Simulation summary

rhombohedral SnGe₃SeTe₃ (R3m), neutral Ge vacancy defect (site 3 of 3), periodic cell with 32 atoms; r2SCAN; calculated maximum bandgap in the neighbourhood of the Fermi energy 0.539 eV; calculated energy gap between occupied and unoccupied states 0.000 eV
tetragonal Mg₂AgInSe₄ (I-42m), Si replacing In, site fraction 1/5; HSE06; calculated maximum bandgap in the neighbourhood of the Fermi energy 2.043 eV; calculated energy gap between occupied and unoccupied states 0.000 eV
tetragonal In₄PAs₂Sb (I-42m); r²SCANh; calculated maximum bandgap in the neighbourhood of the Fermi energy 0.592 eV; calculated energy gap between occupied and unoccupied states 0.592 eV
monoclinic BaSrGeSe₄ (P2₁/m), Pb replacing Ge, site fraction 1/4; HSE06; calculated maximum bandgap in the neighbourhood of the Fermi energy 1.800 eV; calculated energy gap between occupied and unoccupied states 1.800 eV
MgHfN2 (I41/amd), Ca substituting for Mg, 10% Ca; HSE06; calculated maximum bandgap in the neighbourhood of the Fermi energy 1.710 eV; calculated energy gap between occupied and unoccupied states 1.710 eV
tetragonal Cs₂ThBr₅I (I4mm); HSE06; calculated maximum bandgap in the neighbourhood of the Fermi energy 4.863 eV; calculated energy gap between occupied and unoccupied states 4.863 eV
trigonal BaBi₂O₆ (P-31m), S replacing O, site fraction 1/18; DD-r²SCANH; calculated maximum bandgap in the neighbourhood of the Fermi energy 3.000 eV; calculated energy gap between occupied and unoccupied states 3.000 eV [measured: undoped BaBi2O6 (PbSb2O6 type, P-31m): band gap 1.93 eV]
hexagonal ZnTe (P6₄22); HSE06; calculated maximum bandgap in the neighbourhood of the Fermi energy 1.341 eV; calculated energy gap between occupied and unoccupied states 1.341 eV [measured: ZnTe (F-43m): band gap 2.26 eV]
monoclinic ordered In₀.₅Ga₀.₅N (Cc), neutral In on the Ga site (site 1 of 2), periodic cell with 32 atoms; HSE06; calculated maximum bandgap in the neighbourhood of the Fermi energy 1.598 eV; calculated energy gap between occupied and unoccupied states 1.598 eV [measured: In0.5Ga0.5N (alloy, wurtzite, P63mc): band gap 1.75 eV (film, 295 K, optical absorption)]
O1-NiO₂ (P-3m1), Ir replacing Ni, site fraction 1/9; vdW-DF-cx (remark: doubtful: the moment doesn't fit the electron count, so bands are partly filled on this k-mesh); calculated maximum bandgap in the neighbourhood of the Fermi energy 0.300 eV; calculated energy gap between occupied and unoccupied states 0.000 eV
orthorhombic BaVO₃Cl (Pnma), S replacing Cl, site fraction 1/8; DSH; calculated maximum bandgap in the neighbourhood of the Fermi energy 3.369 eV; calculated energy gap between occupied and unoccupied states 3.369 eV; total spin magnetic moment of the cell 1 μ_B; highest spin moment of any atom 0.792 μ_B
monoclinic NbVCo₂Ge₂ (Pm); DSH+SOC; calculated maximum bandgap in the neighbourhood of the Fermi energy 1.128 eV; calculated energy gap between occupied and unoccupied states 1.128 eV
wolframite-type MgWO₄ (P2/c), As replacing O (next to 1 W), site fraction 1/16; HSE06; calculated maximum bandgap in the neighbourhood of the Fermi energy 1.843 eV; calculated energy gap between occupied and unoccupied states 1.843 eV; total spin magnetic moment of the cell 1 μ_B [measured: undoped MgWO4 (wolframite, monoclinic, P2/c): band gap 4.06 eV]
monoclinic GdWO₄Cl (C2/m); HSE06; calculated maximum bandgap in the neighbourhood of the Fermi energy 4.486 eV; calculated energy gap between occupied and unoccupied states 4.486 eV; highest spin moment of any atom 6.942 μ_B
monoclinic BaThP₂O₈ (C2/c), neutral P vacancy defect, periodic cell with 48 atoms; HSE06; calculated maximum bandgap in the neighbourhood of the Fermi energy 3.373 eV; calculated energy gap between occupied and unoccupied states 2.489 eV; total spin magnetic moment of the cell 1 μ_B; highest spin moment of any atom 0.340 μ_B
tetragonal In₂GaAl₂N₅ (I-4m2); HSE06; calculated maximum bandgap in the neighbourhood of the Fermi energy 2.069 eV; calculated energy gap between occupied and unoccupied states 2.069 eV
trigonal La₂PbI₂ (P-3m1), neutral Pb vacancy defect, periodic cell with 35 atoms; PBEsol+D3(BJ) (remark: doubtful); calculated maximum bandgap in the neighbourhood of the Fermi energy 0.250 eV
tetragonal Sr₂H₂BrI (P4mm), Cl replacing I, site fraction 1/8; GW (G0W0 from r²SCAN); calculated maximum bandgap in the neighbourhood of the Fermi energy 5.684 eV; calculated energy gap between occupied and unoccupied states 5.684 eV
tetragonal AgAlSiTe₄ (I-4), neutral Al vacancy defect, periodic cell with 35 atoms; HSE06 (remark: doubtful: a missing or small moment may come from starting with too little spin, or none); calculated maximum bandgap in the neighbourhood of the Fermi energy 0.788 eV; calculated energy gap between occupied and unoccupied states 0.000 eV
orthorhombic Ca₂SiS₄ (Ama2), neutral O interstitial defect, periodic cell with 28 atoms; HSE06; calculated maximum bandgap in the neighbourhood of the Fermi energy 3.786 eV; calculated energy gap between occupied and unoccupied states 3.786 eV
rhombohedral ordered In₀.₃₇₅Al₀.₆₂₅P (R3m), neutral P vacancy defect (site 3 of 8), periodic cell with 48 atoms; LDA (remark: doubtful: the moment doesn't fit the electron count, so bands are partly filled on this k-mesh); calculated maximum bandgap in the neighbourhood of the Fermi energy 0.351 eV; calculated energy gap between occupied and unoccupied states 0.000 eV
tetragonal K₂HgSiTe₄ (I-42m), In replacing Hg, site fraction 1/4; r2SCAN; calculated maximum bandgap in the neighbourhood of the Fermi energy 0.971 eV; calculated energy gap between occupied and unoccupied states 0.000 eV
triclinic RbCrI₃ (P-1), neutral Cr vacancy defect (site 2 of 2), periodic cell with 30 atoms; HSE06; calculated maximum bandgap in the neighbourhood of the Fermi energy 0.845 eV; total spin magnetic moment of the cell 18 μ_B; highest spin moment of any atom 3.651 μ_B
trigonal ScIn₄GaN₆ (P3); r2SCAN; calculated maximum bandgap in the neighbourhood of the Fermi energy 1.204 eV; calculated energy gap between occupied and unoccupied states 1.204 eV